DFT results

We ran r2SCAN+rVV10 on C16H2Br2F10N4 in P-1, no. 2 and found that its V/N is 11.9 Å³ per atom. When it is measured, the volume is 12.45 Å³/atom (100 K, diffraction).

When Ta3Ge in P42/n is calculated with r²SCAN, the V/N is 17.2 Å³ per atom.

We ran r²SCAN on BaTi3Nb4O17 in Cmcm, no. 63 and found that its V/N is 12.7 Å³ per atom.

When double perovskite La2MgZrO6 is calculated with r²SCAN, the V/N is 13.3 Å³ per atom.

We ran r²SCAN on stillwellite-type SrBPO5 and found that its V/N is 11.6 Å³ per atom. Measurements on it find a volume of 11.75 Å³/atom (diffraction).

When Sr2Pt12Ge7 in P-6, no. 174 is calculated with r²SCAN, the V/N is 17.2 Å³ per atom.

We ran r2SCAN+U+rVV10 on Ag2VCl5 in Imm2, no. 44 and found that its V/N is 23.8 Å³ per atom.

When SrBi in P6_3/mmc, no. 194 is calculated with r2SCAN+rVV10, the V/N is 39.1 Å³ per atom.

We ran r2SCAN+rVV10 on AlAsSe4 in C2/c, no. 15 and found that its V/N is 29.0 Å³ per atom.

We ran r²SCAN on BaSrIn in I4mm and found that its V/N is 44.4 Å³ per atom.

When Mn4SiSb2 in I4/mcm is calculated with r²SCAN, the V/N is 17.6 Å³ per atom.

When Cs3ThI7 in Cm, no. 8 is calculated with r2SCAN+rVV10, the V/N is 52.0 Å³ per atom.

When Y3Ni2Ga2 in Pbcm, no. 57 is calculated with r²SCAN, the V/N is 19.9 Å³ per atom.

When Sr5Ge2Te2 in Cmce is calculated with r2SCAN+rVV10, the V/N is 32.6 Å³ per atom.

We ran r²SCAN on Zr6NiSn2H10 in P-62c and found that its V/N is 11.1 Å³ per atom.

We ran r²SCAN on CaYPt4Sn2 in P-6m2, no. 187 and found that its V/N is 20.3 Å³ per atom.